DFT results

La₃Pd₂ (I4/mmm, #139) (fixed La₃Cu₂ cell) was studied in LDA, where its average DOS within approximately ±0.2 eV of the Fermi level equals 1.080 states/eV per atom. As measured, unstrained BaAu (Pnma) has a volume of 32.83 Å³/atom (diffraction). BaAu (Pnma, #62) (-0.75% [010] uniaxial strain) was studied in r2SCAN, where its cell volume per atom equals 33.4 A^3/atom. Zn₃PrBi₂ (P-3m1, #164) (+3.6% (0001) biaxial strain) was studied in PBEsol, where its magnetic moment equals 0.41 μB per atom. In experiments on C18H10Cl2O2S2 (P-1) at ambient pressure, the volume is 11.20 Å³/atom (130 K, diffraction). C₁₈H₁₀Cl₂O₂S₂ (P-1, #2) (at 1.5 GPa) was studied in r²SCAN+D4, where its cell volume per atom equals 10.1 A^3/atom. Experimentally, unstrained CaMgC2O6 (dolomite, R-3) has a static permittivity of 6.8 (at GHz frequency). Within PBEsol, dolomite CaMgC₂O₆ (+1.6% [11-20] uniaxial strain) is found to have an εs of 8.0. Sr₂AuAsO₆ (C2/m, #12) (+1.5% (010) biaxial strain) was studied in HSE06, where its calculated minimum direct band gap equals 3.230 eV, its strain energy per atom equals 3.824 meV per atom and its mean in-plane stress σ∥ (positive = tensile) equals 3.293 GPa. PdCdIn₄ (P4/mmm, #123) was studied in HSE06 (remark: doubtful: it includes the strain energy of another functional's geometry), where its formation energy equals -0.24 eV atom⁻¹. YHfIr₂ (P4/mmm, #123) was studied in r2SCAN, where its cell volume per atom equals 18.6 A^3/atom. Pd₃InSn₂ (P6/mmm, #191) was studied in PBEsol, where its lowest Γ-point phonon frequency excluding acoustic modes (imaginary reported as negative) equals 47.68 cm⁻¹. Within SevenNet-0 (machine-learned potential), LaY₂O₄ (Cmcm, #63) (fixed LaSc₂O₄ cell) is found to have a K0 of 216 GPa. Within rVV10, Mg₂CdZnTe₄ (Cm, #8) is found to have a directional harmonic mean hole mass ⟨1/mh*⟩⁻¹ of 0.236 m₀. Cr₂TaMoC₄ (Pmm2, #25) (ordering with Pmm2 symmetry, 22% of pairs unlike) was studied in r2SCAN, where its average DOS within approximately ±0.4 eV of the Fermi level equals 0.493 states/eV per atom and its E − E(Pmm2 order, 44% unlike pairs) equals -12.99 meV per atom. Na₃Ga (P4/mmm, #123) was studied in LDA, where its cell volume per atom equals 26.6 A^3/atom. Within rVV10, C₁₄H₄Te₁₂ (P-1, #2) is found to have a cell volume per atom of 20.9 A^3/atom. Within r2SCAN, Sc₆AlN₇ (I4/mmm, #139) (at 6 GPa) is found to have a change in cell volume of -2.613 %. Within HSE06, Nb2MoNi (Fm-3m) (on the lattice of Nb2MoRu) (remark: doubtful: the cells may be in different spin or electronic states, so their differences needn't come from the stated change) is found to have an average DOS within approximately ±0.2 eV of the Fermi level of 0.352 states/eV per atom, a shear modulus (VRH average) of 66.24 GPa, an isotropic Young's modulus in the Voigt–Reuss–Hill (VRH) scheme of 178.0 GPa, a single-crystal elastic constant C11 of 274.2 GPa, a single-crystal elastic constant C12 of 147.1 GPa and a single-crystal elastic constant C44 of 68.08 GPa. Ag₂Te₃ (R-3m, #166) was studied in LDA+SOC, where its average DOS within approximately ±0.2 eV of the Fermi level equals 0.591 states/eV per atom. PbZrO₃ (Pbam, #55) (+3% (001) biaxial strain) was studied in GW (G₀W₀@r²SCAN), where its calculated VBM–CBM gap equals 3.77 eV. Within LDA, Ca₃PdGa₃Ge₂ (P-62m, #189) is found to have an average DOS within approximately ±0.2 eV of the Fermi level of 0.326 states/eV per atom. Ta₄IrCu₃ (Pmmm, #47) (+1.5% [010] uniaxial strain) was studied in r2SCAN, where its longest Ir bond length in the first coordination shell equals 2.804 Å and its average transverse strain equals -0.625 %. Within PBEsol, ordered Cd₀.₂₅Zn₀.₇₅O (R-3m, #166) is found to have a K0 of 175 GPa. ordered ScAs₀.₅Sb₀.₅ (P4/mmm, #123) (ordering with P2/m symmetry, 67% of pairs unlike) was studied in HSE06, where its calculated VBM–CBM gap equals 0.00 eV. ZrPd₃Ge₂Si₂ (Pm, #6) was studied in PBEsol, where its formation energy equals -0.49 eV atom⁻¹. Within PBEsol, SrZnAsH (R-3m) is found to have a formation energy of -0.70 eV atom⁻¹. Within PBEsol, Zn₄Cu₃ (I4/mmm, #139) (-1.5% [110] uniaxial strain) is found to have an average DOS within approximately ±0.2 eV of the Fermi level of 0.227 states/eV per atom, a strain energy per atom of 1.027 meV per atom and a uniaxial normal stress (compression negative) of -1.394 GPa. Al₆TeO₁₂ (R-3, #148) was studied in MS2, where its calculated minimum direct band gap equals 4.293 eV. TcF6 (R-3) was studied in r2SCAN (remark: doubtful: a missing or small moment may come from starting with too little spin, or none), where its average DOS within approximately ±0.2 eV of the Fermi level equals 1.774 states/eV per atom. In the lab, PbSnO3 (Fd-3m) shows a volume of 15.39 Å³/atom (diffraction). Within LDA, PbSnO3 (P4mm) is found to have a cell volume per atom of 13.7 A^3/atom. Within optPBE-vdW, In2Al4As3P3 (P3m1) (-0.75% biaxial strain in the (0001) plane) is found to have a calculated VBM–CBM gap of 0.86 eV. Experimentally, unstrained ZnSe (wurtzite, P63mc) has a band gap of 2.8 eV. wurtzite ZnSe (-2.25% [1-100] uniaxial strain) was studied in HISS, where its calculated VBM–CBM gap equals 2.84 eV. Within HSE06, Sr₂Sc₂O₅ (Pbam, #55) (at 6 GPa) is found to have a calculated VBM–CBM gap of 4.44 eV. BaBiSe₂F (P4/nmm, #129) (+0.5% [110] uniaxial strain) was studied in HSE06 (remark: doubtful: two programs disagree under PBEsol), where its directional harmonic mean hole mass ⟨1/mh*⟩⁻¹ equals 0.245 m₀.